At the r²SCAN level, TaNb6Pd [I4/mmm] shows a phonon-limited in-plane resistivity ρ_ab at 300 K of 21.98 uOhm cm, a phonon-induced electrical resistivity in the c direction at 300 K of 42.59 uOhm cm, an electron-phonon coupling parameter of 0.536 and a mean free path of electrons at 300 K of 4.521 nm. At the PBEsol level, AuCu3 [I4/mmm] shows a phonon-limited in-plane resistivity ρ_ab at 300 K of 2.757 uOhm cm, a phonon-induced electrical resistivity in the c direction at 300 K of 2.273 uOhm cm, an electron-phonon coupling parameter of 0.143 and a mean free path of electrons at 300 K of 33.01 nm. Experiment gives AuCu3 (Pm-3m) a resistivity of 2.9 μΩ cm (298 K, ordered, phonon part only). Experiment gives AuCu3 (ordered, Pm-3m) an electron–phonon coupling constant of 0.13 (4.2 K, ordered (annealed) alloy, point-contact lambda derived from spectra, point-contact spectroscopy). According to r²SCAN, tetragonal Al1 Ir2 Sr1 Ta1 [I-4m2] has a phonon-limited in-plane resistivity ρ_ab at 300 K of 43.22 uOhm cm, a phonon-induced electrical resistivity in the c direction at 300 K of 50.61 uOhm cm, an electron-phonon coupling parameter of 0.438 and a mean free path of electrons at 300 K of 4.092 nm. According to r²SCAN, hexagonal As1 Pd2 Te1 [P-6m2] has a phonon-limited in-plane resistivity ρ_ab at 300 K of 39.95 uOhm cm, a phonon-induced electrical resistivity in the c direction at 300 K of 33.88 uOhm cm, an electron-phonon coupling parameter of 1.046 and a mean free path of electrons at 300 K of 3.375 nm. At the r²SCAN level, trigonal Au1 In1 Ni1 Sn1 [P3m1] shows a phonon-limited in-plane resistivity ρ_ab at 300 K of 6.958 uOhm cm, a phonon-induced electrical resistivity in the c direction at 300 K of 19.48 uOhm cm, an electron-phonon coupling parameter of 0.414 and a mean free path of electrons at 300 K of 11.38 nm. At the r²SCAN level, tetragonal Co1 Ge2 Zr1 [P4/nmm] shows a phonon-limited in-plane resistivity ρ_ab at 300 K of 18.00 uOhm cm, a phonon-induced electrical resistivity in the c direction at 300 K of 28.14 uOhm cm, an electron-phonon coupling parameter of 0.335 and a mean free path of electrons at 300 K of 7.166 nm. At the r²SCAN level, tetragonal Mo1 Ta2 W3 [P4/mmm] shows a phonon-limited in-plane resistivity ρ_ab at 300 K of 4.426 uOhm cm, a phonon-induced electrical resistivity in the c direction at 300 K of 5.411 uOhm cm, an electron-phonon coupling parameter of 0.213 and a mean free path of electrons at 300 K of 21.65 nm. According to r²SCAN, Ti3C2Si MAX phase has a phonon-limited in-plane resistivity ρ_ab at 300 K of 17.29 uOhm cm, a phonon-induced electrical resistivity in the c direction at 300 K of 23.49 uOhm cm, an electron-phonon coupling parameter of 0.371 and a mean free path of electrons at 300 K of 8.944 nm. Measurements on it find a resistivity of 22 μΩ cm (312 MAX phase, 300 K) and a resistivity of 22 μΩ cm (295 K). At the r²SCAN level, Ti2MoCu [P4/mmm] (on the lattice of Ti2MoAl) shows a phonon-limited in-plane resistivity ρ_ab at 300 K of 39.75 uOhm cm, a phonon-induced electrical resistivity in the c direction at 300 K of 33.92 uOhm cm, an electron-phonon coupling parameter of 0.701 and a mean free path of electrons at 300 K of 2.817 nm. At the r²SCAN level, hexagonal Ge1 Hf1 Ni1 [P63mc] (remark: doubtful) shows a phonon-limited in-plane resistivity ρ_ab at 300 K of 30.61 uOhm cm, a phonon-induced electrical resistivity in the c direction at 300 K of 91.25 uOhm cm, an electron-phonon coupling parameter of 0.175 and a mean free path of electrons at 300 K of 38.76 nm. According to r²SCAN, Nb2PtNi [P4/mmm] has a phonon-limited in-plane resistivity ρ_ab at 300 K of 12.60 uOhm cm, a phonon-induced electrical resistivity in the c direction at 300 K of 10.04 uOhm cm, an electron-phonon coupling parameter of 0.396 and a mean free path of electrons at 300 K of 7.401 nm. At the r²SCAN level, tetragonal O4 Sc4 Zr1 [I4/m] (at the lattice parameters of Sc4ZrN4) shows a phonon-limited in-plane resistivity ρ_ab at 300 K of 78.49 uOhm cm, a phonon-induced electrical resistivity in the c direction at 300 K of 161.9 uOhm cm, an electron-phonon coupling parameter of 1.282 and a mean free path of electrons at 300 K of 1.577 nm.